Formula  Symmetry  Case  Functional  Remark  Result  expt.
rhombohedral K₃DyF₆  R3m  -  r2SCAN  4f moments left out  magnetic moment 0.00 μB per atom  -
Mo4C  P4/mmm  -  r2SCAN  -  formation energy per atom 0.12 eV/atom  -
tetragonal ZrV₄As₂  P4₂/mnm  -  PBEsol  -  modulus of rigidity (G) 62 GPa; Young modulus 168 GPa  -
orthorhombic Na₇Ni₃Al₁₀O₂₄  Amm2  -  r2SCAN  -  formation energy per atom -2.47 eV/atom  -
orthorhombic Fe₂AlB₂  Cmmm  (1 1 1) slab  r2SCAN  -  electron work function 4.87 eV  -
trigonal Pd₂HfO₆  P3̄1m  -  r2SCAN  -  ρ 8.05 g/cm³; decomposition energy (negative if stable) 52 meV atom⁻¹; E_coh 5.03 eV/atom  -
orthorhombic KAl₂SbO₆  Pna2₁  -  r2SCAN  -  magnetic moment 0.00 μB per atom  -
rhombohedral Ta₆ReCo₆  R3̄m  -  r2SCAN  -  highest magnetic moment on any atom 1.06 μ_B; magnetic polarization J 0.00 T; absolute DOS spin polarization at EF 0.00 %; E(lowest non-FM order) − E(FM) -12 meV per magnetic atom  -
monoclinic KGe₃N₃  C2/m  -  r2SCAN  -  atomic volume 16.7 Å³/atom  -
KSrRhNbO6  Fdd2  j: 0.2, double counting: following, bands: pbesol, kelvin: 600  PBEsol+DMFT at 600 K with J = 0.2 eV, paramagnetic  -  paramagnetic DMFT band gap 0.0 eV; DMFT quasiparticle mass enhancement m*/mb 1.56; γ_DMFT per f.u. 25.7 mJ/(mol K²); largest dynamically screened local magnetic moment along a single axis in the paramagnetic phase (DMFT) 0.44 μ_B; max. local √⟨m_z²⟩ (DMFT) 1.32 μ_B  -
rhombohedral BaTi(BO₃)₂  R3̄m  -  r²SCAN+rVV10  -  atomic volume 11.8 Å³/atom  BaTi(BO3)2 (R-3): volume = 11.92 Å³/atom (diffraction)
hexagonal YCo₄Ir  P6̄m2  -  r2SCAN  -  magnetisation μ_0M computed with the r²SCAN functional 1.01 T; anisotropy field μ0H_A (self-consistent r2SCAN) 59.3 T; theoretical maximum BH product from self-consistent r2SCAN calculations 203 kJ/m³; hardness parameter κ from self-consistent r2SCAN calculations 5.41  -
hexagonal V₂GaN  P6₃/mmc  -  r2SCAN  -  ρ 6.61 g/cm³; E_coh 5.11 eV/atom; DOS at the Fermi level 0.678 per eV per atom  -
monoclinic ordered Cd₀.₅Zn₁.₅AsI  C2  -  HSE06  -  magnetic moment 0.00 μB per atom  -
monoclinic Y₆CN₂  C2/m  -  r²SCAN+rVV10  -  atomic volume 21.6 Å³/atom  -
monoclinic TiPt₂  P2₁/m  -  r2SCAN  -  theoretical band gap 0.00 eV  -